We ran rMS-RPBEl on cubic Ag1 Pd2 Zn1 (#225) (initial symmetry I4/mmm) and found that its E_form is -0.29 eV/atom.
When trigonal In4 N1 P1 Sb2 (#156) is calculated with HSE06, the calculated VBM–CBM gap is 0.00 eV.
We ran r2SCAN on rhombohedral Ca1 H1 Mg1 P1 (#166) and found that its CBM effective mass is 0.51 mₑ.
We ran SOGGA11 on tetragonal Ge2 Ir2 Y1 (#129) and found that its average volume per atom is 18.2 Å³/atom.
We ran PBEsol on hexagonal Al3 Ir2 Pd1 Zr3 (#189) and found that its density of states within about 0.2 eV of the Fermi energy is 0.425 states/eV per atom.
When rhombohedral Fe2 In1 O6 Ta1 (#146) is calculated with PET-OMat-S (machine-learned potential), the G_Hill is 51.48 GPa, the Hill Young's modulus EH is 139.3 GPa, the elastic constant C11 is 247.6 GPa, the elastic constant C12 is 136.6 GPa, the elastic constant C13 is 114.6 GPa and the elastic constant C33 is 208.0 GPa.
We ran TM on tetragonal Mn4 Si7 (#116) (remark: doubtful: the cell isn't fully relaxed) and found that its average volume per atom is 11.5 Å³/atom. In experiments on it, the volume is 12.16 Å³/atom (diffraction).
When monoclinic Bi2 Cl1 S4 Y1 (#12) (pressure: 1.5 GPa) is calculated with mBEEF, the CBM effective mass is 0.30 mₑ.
When tetragonal Co1 Fe5 Ni2 Pd2 (#123) (-1% equibiaxial strain in (001)) is calculated with PBEsol, the average volume per atom is 11.7 Å³/atom.
We ran r2SCAN on orthorhombic O8 U3 (#65) (+2.25% equibiaxial strain in (010)) (remark: doubtful) and found that its density of states within about 0.4 eV of the Fermi energy is 0.560 states/eV per atom and its spin polarization near EF is 99.10 %.
We ran revTPSS on Sr2CuPd3P4 (P-4m2) and found that its calculated VBM–CBM gap is 0.00 eV.
When monoclinic Cu4 Hf1 Se6 Zr1 (#6) ([010] axis strained uniaxially by +1.6%) is calculated with rev-vdW-DF2, the calculated VBM–CBM gap is 0.40 eV.